Computed values

compound & symmetry & system & method & remark & result & observed \\
\hline
InI & F-43m, No. 216 & - & SCAN & - & atomic volume 60.3 Å³/atom & InI (Cmcm): volume 37.20 Å³/atom (diffraction) \\
NiAu & C2/m & -1% biaxial strain in the (100) plane & EAM (force field) & - & total energy per atom referenced to zero strain 2.151 meV per atom; mean in-plane normal stress in the tension-positive convention -2.515 GPa & - \\
h-BN & P63/mmc & +1.5% biaxial strain in the (0001) plane & DFT-LDA & - & total energy per atom referenced to zero strain 13.19 meV per atom; mean in-plane normal stress in the tension-positive convention 15.47 GPa & - \\
NbSiC2 & P63mc, No. 186 & at p = 5 GPa & GGA-PBE & - & calculated band gap Eg 0.00 eV & - \\
GaAl4Sb5 & Imm2 & -2.25% biaxial strain in the (010) plane & HSE06@PBE & - & calculated minimum vertical band gap 1.435 eV & Al0.8Ga0.2Sb (alloy, F-43m): band gap 1.49 eV (300 K, cast ingot, p-type 8.6e17 to 2.8e18 cm-3, optical) \\
Hf2ZrTiS8 & - & nanosheet & LAK & - & CBM depth below vacuum 5.61 eV & - \\
HgCuC2O6 & R-3, No. 148 & - & revPBE & - & electronic DOS in a window of about ±0.2 eV centered on the Fermi energy 0.454 states/eV per atom; spin polarization near EF -99.17 %; largest single-site spin moment (m_max) 0.571 μ_B & - \\
MoS2 & - & sheet, +3.6% biaxial strain in its plane & GGA-PBE & - & total energy per atom referenced to zero strain 36.17 meV per atom; mean normal membrane stress (tension positive) 5.147 N/m & - \\
Ni3Zn2Al & P4/mmm, No. 123 & - & PET-OMAD-S (machine-learned potential) & - & atomic volume 11.6 Å³/atom & - \\
ZrSi2C3 & P63mc, No. 186 & - & PET-MAD-S 1.6 (machine-learned potential) & - & frequency of the lowest Γ-point optical mode (negative values denote imaginary frequencies) 27.07 cm-1 & - \\
ZrVSiGe & Pmm2 & -2.4% biaxial strain in the (001) plane & MACE-MPA-0 (machine-learned potential) & doubtful: it relaxed to a cell whose proportions differ from the given one's by over 8% & atomic volume 16.6 Å³/atom & - \\
W6CoPt & P4/mmm, No. 123 & - & GGA-PBE & - & electronic DOS in a window of about ±0.2 eV centered on the Fermi energy 0.921 states/eV per atom; spin polarization near EF -3.42 %; largest single-site spin moment (m_max) 0.279 μ_B & - \\
Cs2CdPbH6 & Fm-3m, No. 225 & - & PET-MAD-S 1.6 (machine-learned potential) & - & atomic volume 17.4 Å³/atom & - \\
MnPt4Ni3 & P4mm, No. 99 & - & GGA-PBEsol & - & net magnetic moment μ 0.78 μB per atom & - \\
Ba2ZrTiO6 & Fm-3m & - & PET-OMAD-S (machine-learned potential) & - & atomic volume 13.5 Å³/atom & - \\
Pb2BiTaO6 & P4/mmm, No. 123 & - & r²SCAN & - & E_f -1.62 eV per atom & - \\
AlVO4 & Cmmm, No. 65 & - & HSEsol & - & calculated minimum vertical band gap 1.474 eV & - \\
ThSb2 & P4/nmm & +1.5% biaxial strain in the (110) plane, other dimensions held & GGA-PBEsol & - & average nearest-neighbor distance 3.155 Å; shortest center-to-vertex distance in the Sb coordination polyhedron 3.087 Å; longest Sb–X distance (X = first-shell neighbor) 3.351 Å & - \\
VHfTa2Si2 & Amm2, No. 38 & at p = 6 GPa & LAK & - & electronic DOS in a window of about ±0.2 eV centered on the Fermi energy 0.633 states/eV per atom & - \\
α-Sn & Fd-3m, No. 227 & - & MS2 & without LO-TO splitting & highest optical phonon frequency at Γ 189 cm-1 & Sn (alpha-Sn, diamond structure, Fd-3m): highest zone-centre phonon 197 cm⁻¹ (film, Raman spectroscopy) \\
CdMgSSe & P3m1, No. 156 & +1.5% [1-100] uniaxial strain & r²SCAN & - & mh* (harmonic average over directions) 0.472 m0 & - \\
Sr2HfSnO6 & Fm-3m, No. 225 & - & optB88-vdW & - & electron effective mass m* 0.35 m0 & - \\
CoNi2Si6 & I4/mmm, No. 139 & -1% [100] uniaxial strain & GGA-PBE & - & electronic DOS in a window of about ±0.2 eV centered on the Fermi energy 0.170 states/eV per atom; total energy per atom referenced to zero strain 0.803 meV per atom; σ (uniaxial, tension positive) -1.888 GPa & - \\
GaAlO3 & R3c, No. 161 & (0001)-plane biaxial strain: -3% & PBE+D3(BJ) & - & calculated band gap Eg 4.21 eV & GaAlO3 (alloy, R-3c): band gap 6.45 eV (film, XPS energy-loss onset) \\